Simulation summary

Within GGA-PBEsol, Mg2ZnO3 in P3m1 (-2.4% biaxial strain in the (0001) plane) is found to have a volume per atom of 11.6 Å³ per atom.
Al<sub>3</sub>NP<sub>2</sub> in I-4m2, No. 119 was studied in GGA-PBE, where its shear modulus (VRH average) equals 56.34 GPa, its Hill Young's modulus E<sub>H</sub> equals 143.1 GPa, its single-crystal elastic constant C11 equals 196.6 GPa, its single-crystal elastic constant C12 equals 50.21 GPa and its single-crystal elastic constant C13 equals 79.38 GPa.
ReAg in Pm-3m, No. 221 was studied in r²SCAN, where its volume per atom equals 15.5 Å³ per atom.
K<sub>2</sub>NaVO<sub>3</sub> in P4<sub>2</sub>/mnm, No. 136 was studied in r²SCAN, where its net spin moment equals 0.00 μ_B/atom.
Within GGA-PBE, Ga<sub>3</sub>Li in Pm-3m, No. 221 (-2.4% isotropic strain within the (111) plane) is found to have a lowest q = 0 optical phonon frequency ν<sub>opt</sub> (minus sign if imaginary) of 91.56 1/cm.
Within r²SCAN, AuInTeSe in R3m, No. 160 (same cell size and shape as AuBiTeSe) is found to have an average distance from each atom to its closest neighbor of 2.817 Å and a mean distance between the indium site and the 6 closest atoms of 3.031 Å.
Within GGA-PBE, NiCoO<sub>2</sub> in R-3m, No. 166 is found to have a mean Fermi velocity ⟨v<sub>F</sub>⟩ of 2.893 10⁵ m/s.
Within GGA-PBEsol, NiSi<sub>2</sub> in I4/mcm, No. 140 is found to have a volume per atom of 12.2 Å³ per atom. Measurements on NiSi2 (Fm-3m) find a volume of 13.17 Å³/atom (diffraction).